Simulation summary

When Ir substituting for Si in SrSiO3 [Pm-3m] (1 in 8) is calculated with DD-PBE0 (remark: doubtful: differences from other cells or methods may come from unequal k-meshes, smearings or other settings), the maximum atom-resolved spin moment is 0.632 μ_B.
When Zr<sub>6</sub>Si<sub>2</sub>O<sub>15</sub>F [P1] (near pair) is calculated with r²SCAN, the maximum atom-resolved spin moment is 0.423 μ_B and the E<sub>int</sub> of the pair (< 0 for attraction) is 0.039 eV.
When Ba2CuWO6 [I4/mmm] is calculated with r²SCAN, the maximum atom-resolved spin moment is 0.711 μ_B.
We ran LDA on Au at the B position (AuB) in chalcopyrite CuBS<sub>2</sub> (site fraction 1/8) and found that its maximum atom-resolved spin moment is 0.000 μ_B.
We ran HSE03 on Ga at the In position (GaIn) (6-fold site) in CaMnIn<sub>4</sub>Se<sub>8</sub> [R3m] (site fraction 1/8) and found that its maximum atom-resolved spin moment is 4.493 μ_B.
When the (001) surface of Mg4VO5 [I4/m] (6.4 Å film) is calculated with PBEsol (remark: not the ground state), the maximum atom-resolved spin moment is 2.259 μ_B.
We ran PBEsol on Cd substituting for Fe in cubic BaFeO3 [Pm-3m] (1 in 7) (remark: doubtful: the result may have an error that comes from the set-up or the analysis) and found that its maximum atom-resolved spin moment is 2.656 μ_B.
When CuSO<sub>4</sub> [P-42c] is calculated with HSE06, the maximum atom-resolved spin moment is 0.817 μ_B. When CuSO4 (Pnma) is measured, the ordered moment is 1 μB (powder, for Cu, neutron diffraction).
We ran HSE06 on CrAsTe [Pca21] and found that its maximum atom-resolved spin moment is 3.241 μ_B.
When an atomically thin sheet of Ca<sub>2</sub>MnBr<sub>6</sub> [C2/m] (thickness of 2 layers) is calculated with optPBE-vdW, the maximum atom-resolved spin moment is 4.419 μ_B.
We ran HSE12 on VCrCl<sub>4</sub>I<sub>2</sub> [C2/m] (remark: not the ground state) and found that its maximum atom-resolved spin moment is 3.067 μ_B.
When V<sub>2</sub>Cr<sub>2</sub>GaSe<sub>8</sub> [Imm2] is calculated with HSE06, the maximum atom-resolved spin moment is 3.116 μ_B.
We ran HSE12 on LiAg3Ru2O6 [C2/m] and found that its maximum atom-resolved spin moment is 1.396 μ_B.
When Mn<sub>2</sub>Cr<sub>3</sub>FeO<sub>8</sub> [R-3m] is calculated with r2SCAN+rVV10, the maximum atom-resolved spin moment is 4.038 μ_B.
When MgVSiO<sub>5</sub> [Cc] is calculated with PBEsol, the maximum atom-resolved spin moment is 0.764 μ_B.
We ran HSE06 on the (001) Ba<sub>2</sub>CoN<sub>2</sub> surface [I4/mmm] (6.3 Å slab) and found that its maximum atom-resolved spin moment is 0.933 μ_B.
We ran vdW-DF on an atomically thin sheet of VPt<sub>3</sub>S<sub>4</sub>Se<sub>4</sub> [Pm] (thickness of 2 layers) and found that its maximum atom-resolved spin moment is 1.160 μ_B.
When the (110) Cs<sub>2</sub>AgFeCl<sub>6</sub> surface [Fm-3m] (7.1 Å slab) is calculated with r2SCAN+rVV10 (remark: not the ground state), the maximum atom-resolved spin moment is 3.983 μ_B.
When a neutral Li interstitial (Li<sub>i</sub>) in TeSO<sub>4</sub> [Cc] (periodic cell with 24 atoms) is calculated with HSE06 (remark: doubtful: the result may have an error that comes from the set-up or the analysis), the maximum atom-resolved spin moment is 0.230 μ_B.
When a neutral Sc vacancy in Sc6ReO12 [R-3] (38-atom cell) is calculated with HSE06 (remark: doubtful: two programs disagree under PBEsol), the maximum atom-resolved spin moment is 0.780 μ_B.
When an atomically thin sheet of 1T-VBr<sub>2</sub> (1L) is calculated with LAK (remark: not the ground state), the maximum atom-resolved spin moment is 2.692 μ_B.
We ran TASK on SrVAlS<sub>4</sub> [P4/nbm] and found that its maximum atom-resolved spin moment is 2.063 μ_B.
We ran SOGGA11-X on Mo substituting for P in CuPN2 [I-42d] (6.25% Mo) (remark: doubtful: differences from other cells or methods may come from unequal k-meshes, smearings or other settings) and found that its maximum atom-resolved spin moment is 0.852 μ_B.
When Ni at the Bi position (NiBi) in eulytine (Bi<sub>4</sub>Si<sub>3</sub>O<sub>12</sub>) (site fraction 1/8) is calculated with r2SCAN+rVV10, the maximum atom-resolved spin moment is 1.796 μ_B.
When ordered CoTeCl<sub>0.5</sub>Br<sub>0.5</sub> [Pmm2] is calculated with r²SCAN, the maximum atom-resolved spin moment is 0.333 μ_B.
When the (11-20) ZnMoF<sub>6</sub> surface [R-3] (10.4 Å slab) is calculated with r²SCAN, the maximum atom-resolved spin moment is 1.272 μ_B.
When AgCrTiS<sub>4</sub> [P2/m] is calculated with optPBE-vdW, the maximum atom-resolved spin moment is 2.732 μ_B.
When the (010) VO<sub>2</sub> surface [Cmcm] (10.4 Å slab) is calculated with HSE06, the maximum atom-resolved spin moment is 1.436 μ_B.
We ran PBEsol+U on BaCo<sub>2</sub>P<sub>2</sub>O<sub>8</sub> [R-3] and found that its maximum atom-resolved spin moment is 2.706 μ_B.
When cubic GdNiSb is calculated with r²SCAN, the maximum atom-resolved spin moment is 6.830 μ_B.
When a (110)-oriented slab of K<sub>2</sub>NiO<sub>2</sub> (≈11 Å thick, Ni → Fe substitution at the outermost Ni sites) is calculated with HSE06 (remark: doubtful: differences from other cells or methods may come from unequal k-meshes, smearings or other settings), the maximum atom-resolved spin moment is 3.148 μ_B.
We ran HSE06 on a neutral vacant Br site (VBr) in a sheet of YHBrI (periodic cell with 36 atoms) (remark: doubtful: differences from other cells or methods may come from unequal k-meshes, smearings or other settings) and found that its maximum atom-resolved spin moment is 0.058 μ_B.